DFT results

Crystal & Space group & Case & Theory & Remark & Result & measured \\
\hline
LaRu₂P₂ & I4/mmm & (110)-plane biaxial strain: +2.4%, cell clamped out of plane & r2SCAN & - & average DOS within approximately ±0.2 eV of the Fermi level 0.544 states/eV per atom; total energy per atom referenced to zero strain 18.38 meV per atom; ⟨σ∥⟩ (tension positive) 6.712 GPa & - \\
beta-dimolybdenum nitride & - & +1.5% strain along [100], no Poisson relaxation & PBEsol & - & average DOS within approximately ±0.2 eV of the Fermi level 0.642 states/eV per atom; total energy per atom referenced to zero strain 3.893 meV per atom; uniaxial stress (tension positive) 8.838 GPa & - \\
HfTaSnS6 & P3m1 & at 3 GPa & MS2 & - & average DOS within approximately ±0.2 eV of the Fermi level 0.242 states/eV per atom & - \\
BaAlGe & P6̄m2 & under biaxial strain of +2.25% in the (0001) plane & PBE+D3(BJ) & - & average DOS within approximately ±0.2 eV of the Fermi level 0.546 states/eV per atom; Fermi-surface average of vF 4.645 10⁵ m/s; total energy per atom referenced to zero strain 9.918 meV per atom; ⟨σ∥⟩ (tension positive) 2.406 GPa & - \\
In₄C₂Ge & R3m & - & LDA & doubtful: the k-mesh, or the interpolation on it, may be too coarse & average DOS within approximately ±0.2 eV of the Fermi level 0.308 states/eV per atom & - \\
Nb3Zn & Pmm2 & - & vdW-DF-cx & - & average DOS within approximately ±0.2 eV of the Fermi level 0.972 states/eV per atom & - \\
hexagonal magnesium diboride & - & - & PBEsol & - & average DOS within approximately ±0.2 eV of the Fermi level 0.232 states/eV per atom; Fermi-surface average of vF 8.501 10⁵ m/s; Voigt–Reuss–Hill shear modulus 126.3 GPa; E_Hill 297.0 GPa; elastic modulus C11 439.1 GPa; elastic modulus C12 64.16 GPa & shear modulus 115.3 GPa (ceramic, resonant ultrasound spectroscopy), Young's modulus 273.5 GPa (ceramic, resonant ultrasound spectroscopy) \\
Co2CuAl2 & I4/mmm & - & LDA & - & average DOS within approximately ±0.2 eV of the Fermi level 0.788 states/eV per atom; DOS spin polarization near EF -54.67 %; largest atomic spin magnetic moment 1.246 μ_B & - \\